Computed values

HSEsol gives ZrAuGa (space group P-6m2) a mean atomic volume of 18.0 Å³ per atom.
SCAN0 predicts that InAl2As3 (space group Cm) (ordered variant in Imm2) has a lowest photon energy hν with α ≥ 10 μm⁻¹ of 3.718 eV, a R(589 nm) of 24.43 %, a refractive index at 589 nm of 2.955, an absorption index k at 589 nm of 0.000, a refractive index at 193 nm of 2.171 and an absorption index k at 193 nm of 2.765.
PET-OMat-S (machine-learned potential) predicts that SnBe3S3Se (space group Pmm2) has a heat of formation of -0.68 eV atom⁻¹.
PBEsol predicts that Fe2Pt5Ni3 (space group C2/m) (+1% uniaxial strain along [010]) has a d_max from Ni to its first coordination shell of 2.766 Å and an avg. transverse strain εT of -0.382 %.
rev-vdW-DF2 predicts that CuO (space group Cmce) (started as Cmc21) (remark: doubtful: differences from other cells or methods may come from unequal k-meshes, smearings or other settings) has an electronic density of states near the Fermi level (within about 0.2 eV) of 0.879 states/eV per atom and an energy relative to the Cmce phase of 4.53 meV atom⁻¹.
rVV10 gives C2I4O2Pt2 (space group C2/c) (under biaxial strain of -0.75% in the (001) plane) (remark: doubtful) a mh* (harmonic average over directions) of 1.971 m₀.
HSE06 gives Ag9Pt (space group Pmmm) (remark: doubtful: the k-mesh, or the interpolation on it, may be too coarse) an electronic density of states near the Fermi level (within about 0.2 eV) of 0.257 states/eV per atom.
PBEsol gives ZnGa2SnO6 (space group R3) (uniaxial [11-20] strain of +1%) a mean atomic volume of 10.6 Å³ per atom.
HSE06 predicts that TiReS4 (space group P-3m1) (pressurized to 3 GPa) has a largest on-site spin moment of 0.821 Bohr magnetons.
GFN1-xTB (tight binding) gives Si2GeC3 (space group Cm) (under biaxial strain of +1.6% in the (100) plane) a computed minimum direct band gap of 2.509 eV.
r2SCAN predicts that LaIn2BiSe4 (space group P2/m) has a lowest photon energy hν with α ≥ 10 μm⁻¹ of 1.557 eV, a R(589 nm) of 44.05 %, a refractive index at 193 nm of 0.911 and an absorption index k at 193 nm of 1.843.
PET-MAD-S 1.6 (machine-learned potential) gives Cd2Al3GaTe8 (space group C2) a heat of formation of -0.57 eV atom⁻¹.
PBEsol gives CsGeI2Br (space group Pmmm) a mh* (harmonic average over directions) of 0.296 m₀.
LDA gives potassium hexaiodotellurate (space group R-3) a heat of formation of -1.09 eV atom⁻¹.
MACE-MPA-0 (machine-learned potential) predicts that In3ScO6 (space group R-3) (remark: without LO-TO splitting) has an ω_max(Γ) of 613 cm-1.
r2SCAN gives Ni3Pt5Si4 (space group I-42m) (I-42m order with 58% unlike pairs) a mean atomic volume of 14.3 Å³ per atom.
mBEEF gives Zr3PtNiZnAl3 (space group P-6) a mean atomic volume of 16.8 Å³ per atom.
HSE06 predicts that CaSnC2O6 (space group R-3) (under biaxial strain of +3% in the (0001) plane) has a mean atomic volume of 13.5 Å³ per atom.
rMS-RPBEl predicts that Ru3NiSi4 (space group R3) (using the Fe3NiSi4 cell parameters) has an electronic density of states near the Fermi level (within about 0.2 eV) of 0.568 states/eV per atom.
TM predicts that Fe3Co3Pd2 (space group P4mm) (at 3 GPa) has an electronic density of states near the Fermi level (within about 0.2 eV) of 0.566 states/eV per atom, a spin polarization around the Fermi energy of -48.51 % and a largest on-site spin moment of 2.902 Bohr magnetons.
WC gives Ir2Ni (space group P-3m1) an electronic density of states near the Fermi level (within about 0.2 eV) of 1.316 states/eV per atom and an average vF of 3.871 10⁵ m/s.
r2SCAN0 predicts that carbon diselenide (space group P42/mnm) (pressurized to 2 GPa) has a computed minimum direct band gap of 3.472 eV.
HSEsol gives Ge3SSe5 (space group P31m) (using the Pt3SSe5 cell parameters) a computed band gap Eg of 0.00 eV.
rev-vdW-DF2 predicts that alpha-N (space group Pa-3) (+2.25% shear strain between [001] and [110]) has an electron band mass of 1.76 m₀.
MACE-MPA-0 (machine-learned potential) predicts that YNbSe4 (space group C2/c) (remark: without LO-TO splitting) has an ω_max(Γ) of 199 cm-1.
LDA gives TaNi7 (space group Fm-3m) (+3% uniaxial strain along [110]) a magnetic moment per atom of 0.00 Bohr magnetons per atom.
PBEsol predicts that an ultrathin sheet of HfZrTi2Se8 (-0.5% in-plane uniaxial strain perpendicular to the shortest lattice vector) has a computed band gap Eg of 0.00 eV.
r2SCAN predicts that BaRh3Zn2 (space group P6/mmm) has a heat of formation of -0.35 eV atom⁻¹.
r2SCAN+rVV10 predicts that MnAl2TiO6 (space group R3) (under biaxial strain of -1% in the (0001) plane) (remark: not the ground state) has a magnetic moment per atom of 0.50 Bohr magnetons per atom.
r2SCAN+D3(BJ)-ATM predicts that Cs2CaZn2S4 (space group C2/m) (uniaxial [010] strain of -1%) has a mean atomic volume of 26.1 Å³ per atom.
LDA gives AlB2-type hafnium diboride (space group P6/mmm) a mean atomic volume of 9.5 Å³ per atom. When it is measured, the volume is 9.90 Å³/atom (diffraction).
HSE06 predicts that MgHg3S4 (space group R3m) (+2.4% biaxial strain in the (0001) plane) has a lattice parameter a of 4.253 Å, a lattice parameter c of 39.71 Å, a D_calc of 6.042 g/cc, an average nearest-neighbor distance of 2.544 Å, a minimum first-shell distance around Mg of 2.455 Å and a d_max from Mg to its first coordination shell of 2.533 Å.